## Cs2NaBiI6 in Fm-3m, -0.75% biaxial strain in the (111) plane
r2SCAN results
mean atomic volume: 46.8 Å³/atom

## Ta-Ni-Al compound TaNiAl2 in I-4m2, uniaxial strain ε = +3% along [110]
LDA results
mean atomic volume: 14.2 Å³/atom

## V3Pt5C2 (vanadium platinum carbide) in P4/mbm
PBE results
mean atomic volume: 13.6 Å³/atom

## TiMnO2Br2 in Pmm2
rev-vdW-DF2 results
mean atomic volume: 18.7 Å³/atom

## IrMoO5 (iridium molybdenum oxide) in Amm2, (001) plane strained biaxially by -0.8%
PBEsol results
mean atomic volume: 12.8 Å³/atom

## MgCu2SnS4 (magnesium copper tin sulfide) in I-4, uniaxial strain ε = +1.5% along [001]
CHGNet 0.3.0 (machine-learned potential) results
mean atomic volume: 21.0 Å³/atom

## ordered Zr0.5Ti0.5Si2 in F222
PBE results
mean atomic volume: 15.5 Å³/atom

## MgSiAs2 in R-3m, +2% biaxial strain in the (0001) plane
PBEsol results
mean atomic volume: 19.1 Å³/atom

## Tl2InSbS4 in P-42c
PBE results
mean atomic volume: 30.2 Å³/atom

## ordered Cd0.25Zn0.75O in P3m1
PBE+U results
mean atomic volume: 12.9 Å³/atom

## NbV2Si6 in C222
MACE-MPA-0 (machine-learned potential) results
mean atomic volume: 13.3 Å³/atom

## rock-salt InN in Fm-3m
r2SCAN results
mean atomic volume: 12.6 Å³/atom
measured: InN (P63mc): volume 15.39 Å³/atom (diffraction)